formula & space group & case & theory & V/N [A^3/atom] & measured \\
\hline
rhombohedral Ba$_{2}$BiSbO$_{6}$ & - & biaxial ε$_{∥}$ = +2%, (0001) plane & GGA-PBEsol & 16 & unstrained Ba2BiSbO6 (R-3): volume 15.66 Å³/atom (diffraction) \\
InAlB$_{2}$N$_{4}$ & #25 & - & AM05 & 9 & - \\
Sr6S5Se & C2/m & - & PET-OMAD-S (machine-learned potential) & 27 & - \\
CdSiN$_{2}$ & #122 & - & WC & 12 & - \\
TiTaSi & P4/nmm & - & r²SCAN & 17 & - \\
27R-SiC & R3m & -0.8% biaxial strain in the (0001) plane & EDIP (force field) & 10 & unstrained SiC (27-layer polytype, R3m): volume 10.34 Å³/atom (diffraction) \\
Gd2Rh6BC & Fm-3m & - & LDA+U & 14 & - \\
Cs2NaAsBr2Cl4 & I4/mmm & - & GGA-PBEsol & 30 & - \\
NbTi5C6 & P-3m1 & +3% uniaxial strain along [0001] & r2SCAN+SOC & 11 & - \\
PdAgO$_{2}$ & #47 & - & r²SCAN & 14 & - \\
YZr$_{3}$ & #187 & - & r2SCAN+SOC & 25 & - \\
Cd$_{2}$Sn$_{2}$AsSb$_{3}$ & #5 & uniaxial strain ∥ [100]: +1.5% & r²SCAN & 33 & - \\
hexagonal close-packed Ba & - & - & DFT-LDA & 53 & Ba (Im-3m): volume 62.50 Å³/atom (5 K, diffraction) \\
Ga$_{2}$AlB$_{2}$N$_{5}$ & #160 & - & rVV10 & 9 & - \\
BiGaO3 & Pcca & +1.5% biaxial strain in the (010) plane & r²SCAN & 14 & - \\
In$_{2}$Al$_{2}$P$_{3}$As & #35 & - & HSE & 24 & - \\
NO$_{2}$ & #2 & - & DFT-LDA & 11 & NO2 (P21/c): volume 13.54 Å³/atom (228 K, diffraction) \\
Mo$_{2}$RhPt & #123 & - & PET-OMAD-S (machine-learned potential) & 15 & - \\
B4P3Sb & Amm2 & +1.5% uniaxial strain along [001] & GGA-PBEsol & 13 & - \\
Ir$_{2}$SnGeSe$_{8}$ & #2 & - & rVV10 & 24 & - \\
Sc$_{3}$In$_{2}$GaN$_{6}$ & #38 & - & SevenNet-l3i5 (machine-learned potential) & 12 & - \\
Mg$_{2}$Pb$_{3}$S$_{3}$Se$_{2}$ & #166 & - & PET-MAD-S 1.6 (machine-learned potential) & 24 & - \\
Sc$_{2}$NbZn & #123 & - & r²SCAN & 20 & - \\
BiAsTe$_{2}$S & #10 & - & rVV10 & 30 & - \\